Computed values

When the point defect P(Ga)^{×} (site 2 of 3) in InGa3P3As (space group R3m) (32-atom cell, from the pure elements) is calculated with r2SCAN meta-GGA (remark: doubtful), the formation energy is 2.8 eV.

When the point defect H(i)^{×} in LaIrCoO6 (space group P312) (27-atom cell) is calculated with r2SCAN meta-GGA, the largest shift of a host atom is 0.241 Å.

When the point defect Vac(Zr)^{×} in Zr2Fe3Ge (space group P63/mmc) (36-atom cell) is calculated with DFT (PBEsol), the density of states within about 0.4 eV of the Fermi level is 0.712 states/eV per atom, the spin polarisation near the Fermi level is -11.02 %, the net spin moment of the cell is 24.11 μB and the largest spin moment on one atom is 1.657 μB.

We ran HSE06 hybrid DFT on the (100) facet of Hf2RuGe2 (space group P4/mbm) (12.8 Å film) and found that its work function is 4.1 eV.

We ran r2SCAN+rVV10+SOC on the (010) surface of MgCd2S3 (space group Cmc21) (3.5 Å film) (remark: doubtful: it includes the strain energy of another functional's geometry) and found that its surface energy is 0.5 J/m².

When Ag6Cu (space group Immm) is calculated with DFT (PBEsol), the volume is 16 Å³ per atom.

We ran SevenNet-l3i5 (machine-learned potential) on La2Pt2Ga3Ge3 (space group C2) and found that its shear modulus (Hill average) is 18.34 GPa, its Young's modulus (Hill average) is 51.67 GPa, its highest zone-centre vibration of the computed cell is 238.6 cm⁻¹, its energy of mixing from LaPtGa3 and LaPtGe3 in the I4mm structure is -8.080 meV/atom, its Poisson's ratio (Hill average) is 0.409 and its longitudinal speed of sound in a polycrystal is 3.679 km/s.

When NiAs-type titanium(II) sulfide is calculated with MACE-MPA-0 (machine-learned potential), the volume is 15 Å³ per atom. When it is measured, the volume is 15.18 Å³/atom (diffraction).

When beta′-molybdenum(VI) oxide (space group P21/c) is calculated with evGW0@r2SCAN (remark: doubtful: the k-mesh, or the interpolation on it, may be too coarse), the calculated widest gap near the Fermi level is 2.227 eV and the calculated gap between filled and empty levels is 2.227 eV. As measured, MoO3 (Pnma) has a band gap of 2.9 eV (direct).

When the point defect Ga(In)^{×} in Mg2In3GaO8 (space group R-3m) (56-atom cell) is calculated with HSE06 hybrid DFT, the calculated widest gap near the Fermi level is 3.628 eV and the calculated gap between filled and empty levels is 3.628 eV.

When the (001) facet of ZrTa2C3 (space group I4/mmm) (20.3 Å film) is calculated with DFT (PBEsol), the density of states within about 0.2 eV of the Fermi level is 0.343 states/eV per atom.

When Si substituting for N (site 4 of 5) in RbCN5O2 (space group P1) (1 in 20) is calculated with DFT (PBEsol) (remark: doubtful: it relaxed to a cell whose proportions differ from the given one's by over 8%), the calculated widest gap near the Fermi level is 1.723 eV and the calculated gap between filled and empty levels is 0.316 eV.

We ran MACE-MPA-0 (machine-learned potential) on the point defect Vac(Pd)^{×} in Sc5Pd4Ge6 (space group C2/m) (30-atom cell, from the pure elements) and found that its formation energy is 1.8 eV.

When TiCrIrZn (space group F-43m) is calculated with HSE12, the magnetic moment is 0.8 μB per atom.

When the point defect As(Si) in Y2Pd5Si2 (space group P4/mmm) (1 in 8) is calculated with HSE06 hybrid DFT, the density of states within about 0.4 eV of the Fermi level is 0.244 states/eV per atom.

We ran TM on a 2D sheet of scandium monochloride (ScCl) (space group R-3m) (1 layer) and found that its calculated band gap is 0.0 eV.

When the (11-20) facet of In4AlN3P2 (space group R3m) (5.5 Å film) is calculated with r2SCAN meta-GGA, the surface energy is 0.7 J/m².

We ran DFT (PBEsol) on K2BeGeCl6 (space group R3) and found that its electron effective mass is 0.86 electron masses.

We ran PBEsol+DMFT on the point defect Vac(Ni)^{×} in K3NiO2 (space group P41212) (24-atom cell) and found that its largest lasting moment of a d shell in the paramagnet is 1.026 μB and its largest instantaneous moment of a d shell is 1.149 μB.

When Bi2S2Se (space group R-3m) is calculated with MACE-MPA-0+D3(BJ) (machine-learned potential), the bulk modulus is 28 GPa.

We ran r2SCAN meta-GGA on the (101) surface of Ga2Sn2Bi (space group I4/mmm) (7.5 Å film) (remark: doubtful) and found that its work function is 4.0 eV.

We ran DFT (PBEsol) on the (100) facet of ordered Cd0.4Zn0.6S (space group C2) (4.4 Å film) and found that its ionization energy is 6.2 eV.

We ran r2SCAN meta-GGA on ZrTi3C2S2 (space group P3m1) and found that its volume is 13 Å³ per atom.

We ran DFT (PBEsol) on the (10-10) facet of KBiTe2 (space group R-3m) (5.2 Å film) and found that its work function is 4.7 eV.

When the point defect Vac(Nb)^{×} (next to 8 Nb) in ordered Ta0.4375Nb0.5625 (space group Pm-3m) (32-atom cell, Nb-rich) is calculated with r2SCAN meta-GGA, the formation energy is 2.5 eV.

We ran DFT (PBEsol) on MoCrC2 (space group P63/mmc) and found that its density of states within about 0.4 eV of the Fermi level is 0.574 states/eV per atom.

We ran DFT-LDA on vanadium incorporated on the silicon sublattice in AlSiCN (space group P3m1) (1 in 18) and found that its net spin moment of the cell is 1 μB and its largest spin moment on one atom is 1.002 μB.

When Mo2Re2S5Te3 (space group Pm) is calculated with r2SCAN+D3(BJ), the mean distance from Te to its 3 nearest neighbours is 2.733 Å.

We ran HSE06+D3 on stibnite (antimony sulfide) and found that its lattice constant a is 11.55 Å, its lattice constant b is 3.811 Å, its lattice constant c is 11.19 Å, its density is 4.581 g/cm³, its mean distance to the nearest neighbour is 2.485 Å and its mean distance from Sb to its 3 nearest neighbours is 2.553 Å. Experimentally, it has a = 11.33, b = 3.83, c = 11.25 Å (diffraction, on the paper's own axes) and a density of 4.63 g/cm³ (stibnite, specific gravity of mineral).

When Sc2GeTe (space group P63/mmc) is calculated with r2SCAN meta-GGA, the lattice constant a is 4.025 Å and the lattice constant c is 13.39 Å.

We ran DFT (PBEsol) on BaMgCu (space group P4/nmm) and found that its lowest optical phonon at the zone centre (negative if imaginary) is 50.05 cm⁻¹.

We ran HISS on the point defect Ag(Ni) (5-fold site) in Sr2CuNi3Sb4 (space group C222) (1 in 9) and found that its density of states within about 0.4 eV of the Fermi level is 0.329 states/eV per atom.